DFT results

MS-PBEl gives hexagonal CaAg2Sn3 (P6/mmm, No. 191) a formation energy of -0.2 eV per atom.
r2SCAN+D3(BJ)-ATM gives rhombohedral NKN (R3m, No. 160) a formation energy of -2.8 eV per atom.
GGA-PBEsol gives triclinic Hg2InAlF4 (P1, No. 1) a formation energy of -2.0 eV per atom.
MS-PBEl gives cubic ordered Ba0.5Sr0.5Ga2 (F-43m, No. 216) a formation energy of -0.4 eV per atom.
GGA-PBEsol predicts that rhombohedral Ag2InSnSb2 (R3m, No. 160) has a formation energy of 0.0 eV per atom.
HSE gives trigonal Mg3Pb2HgS6 (P3m1, No. 156) a formation energy of -0.9 eV per atom.
PET-MAD-S 1.6+D3(BJ) (machine-learned potential) predicts that tetragonal NaCu2PSe4 (I-42m, No. 121) has a formation energy of -0.4 eV per atom.
SevenNet-l3i5 (machine-learned potential) gives In4AlAs5 (Imm2) a formation energy of -0.3 eV per atom.
HSE predicts that tetragonal Cs2ZnCl2Br2 (I4/mmm, No. 139) has a formation energy of -1.7 eV per atom.
MACE-MPA-0 (machine-learned potential) gives TaTi2C2N (P3m1) a formation energy of -1.1 eV per atom.
AM05 predicts that monoclinic ordered K0.4Li0.6I (C2/m, No. 12) (remark: doubtful: it includes the strain energy of another functional's geometry) has a formation energy of -1.4 eV per atom.
MACE-MPA-0+D3(BJ) (machine-learned potential) predicts that rhombohedral CaMgPt2O6 (R3, No. 146) has a formation energy of -1.6 eV per atom.
r²SCAN predicts that NbPt4 (I4/m) has a formation energy of -0.6 eV per atom.
In experiments on LaFeO3 (Pnma), the formation enthalpy is -1351 kJ/mol (compiled experimental thermochemistry). GGA-PBEsol gives cubic perovskite lanthanum iron oxide (remark: doubtful) a formation energy of -2.5 eV per atom.
MACE-MPA-0 (machine-learned potential) gives InGa2BSb4 (Pm) a formation energy of 0.1 eV per atom.
DFT-LDA gives CsSnBr3 (I4/mcm) a formation energy of -1.5 eV per atom.